First-principles data

formula	space group	system	functional	remark	result	experimental value
PbGe3SSe3	R3m	-	SevenNet-0 (machine-learned potential)	doubtful: it relaxed to a cell whose proportions differ from the given one's by over 8%	min. optical phonon freq. at Γ (imag. as negative) 15.66 cm⁻¹	-
orthorhombic tridymite (silica)	C222_1, orthorhombic	+2.4% equibiaxial strain in (001), other strain components zero	DFT-PBE	-	min. optical phonon freq. at Γ (imag. as negative) 39.37 cm⁻¹; average electronic part of the relative permittivity 2.140; directionally averaged long-wavelength refractive index 1.463	unstrained SiO2 (amorphous): electronic permittivity = 2.13; unstrained SiO2 (quartz, P3121): refractive index = 1.544 (optical frequencies)
B4P2AsSb	Pmm2, orthorhombic	-	MACE-MPA-0 (machine-learned potential)	-	min. optical phonon freq. at Γ (imag. as negative) 106.4 cm⁻¹	-
TaWN2	Pmm2, orthorhombic	(010) plane strained biaxially by +1%	DFT (r2SCAN)	-	min. optical phonon freq. at Γ (imag. as negative) 131.6 cm⁻¹	-
Sr2ScTaO6	R-3, rhombohedral	-	DFT-PBEsol	-	min. optical phonon freq. at Γ (imag. as negative) -35.76 cm⁻¹; average electronic part of the relative permittivity 4.750; directionally averaged long-wavelength refractive index 2.179; refractive index difference ne − no -0.022	-
Hf2Au	I4/mmm, tetragonal	-	DFT (r2SCAN)	-	min. optical phonon freq. at Γ (imag. as negative) 80.74 cm⁻¹	-
HgAs2O6	P-31m, trigonal	-	revPBE	-	min. optical phonon freq. at Γ (imag. as negative) 87.10 cm⁻¹	-
Ag2ClBr	R-3m, rhombohedral	(0001) plane strained biaxially by -1.5%	DFT-PBE	-	min. optical phonon freq. at Γ (imag. as negative) 16.23 cm⁻¹	-
In2AlP2As	P3m1, trigonal	-	MACE-MPA-0+D3(BJ) (machine-learned potential)	-	min. optical phonon freq. at Γ (imag. as negative) 47.44 cm⁻¹	-
Al2TaNbO8	Cm, monoclinic	-	MACE-MPA-0+D3(BJ) (machine-learned potential)	-	min. optical phonon freq. at Γ (imag. as negative) 101.9 cm⁻¹	-
w-boron nitride	P6_3mc, hexagonal	-	DFT-PBE	-	min. optical phonon freq. at Γ (imag. as negative) 474.3 cm⁻¹; average electronic part of the relative permittivity 4.555; directionally averaged long-wavelength refractive index 2.134; refractive index difference ne − no 0.037	BN (cubic): electronic permittivity = 4.5 (polycrystal, 298 K, hot-pressed compact of crystallites, infrared reflectivity oscillator analysis); BN (hexagonal layered (hBN), P63/mmc): size of the birefringence = 0.9 (single crystal, at 250 nm, optically negative, imaging spectroscopic ellipsometry); BN (zincblende, F-43m): refractive index = 2.1
Cu2ZnSiO4	P-3m1, trigonal	-	SevenNet-l3i5 (machine-learned potential)	-	min. optical phonon freq. at Γ (imag. as negative) 40.53 cm⁻¹	-